DFT results

tetragonal Pt5Au in P4/mmm, Ga substituting for Pt (site 3 of 3), 1 in every 20 substituted / MS0 (remark: doubtful: it includes the strain energy of another functional's geometry) / substitutional energy -1.9 eV
tetragonal Cs2CuAuCl6 in I4/mmm / PBEsol+U (remark: doubtful: the result may owe much to the strain of another method's geometry) / calculated band gap 1.1 eV
Zr5Te4 in I4/m, (001) surface, 5.7 Å film / r2SCAN meta-GGA / mean distance to the closest neighbouring atom 2.865 Å / film thickness (nucleus to nucleus) 4.302 Å / minimum atomic pair distance r_min 2.845 Å
orthorhombic GeTe (germanium monotelluride) in P2_12_12_1, sheet, 1L / HLE17 / CBM depth below vacuum 4.6 eV; vs measured: GeTe (R3m): electron affinity = 4.2 eV (2e+20 carriers per cm³, from Al-Al2O3-GeTe junction, tunnelling)
BaBiSe3 in P-1 / HSE06 hybrid DFT / calculated maximum gap around the Fermi energy 1.449 eV / calculated HOMO-LUMO gap 1.449 eV; vs measured: BaBiSe3 (orthorhombic BaBiSe3 type, P212121): band gap = 0.9 eV (powder, 300 K, diffuse reflectance)
tetragonal MgCuIn4 in I4/mcm, Cd substituting for Mg, 1 in every 4 substituted / HSE03 / DOS within ~0.4 eV of EF 0.283 states/eV per atom
triclinic In7P2Sb5 in P1, neutral Sb vacancy (site 4 of 5), pure-element reservoirs, 28-atom supercell / r2SCAN meta-GGA / formation energy E_f 2.4 eV
YHfSb, (100) film, about 8 Å thick (on the ordered crystal's own axes), with Gd for the outermost Y / DFT (PBEsol) / calculated band gap 0.0 eV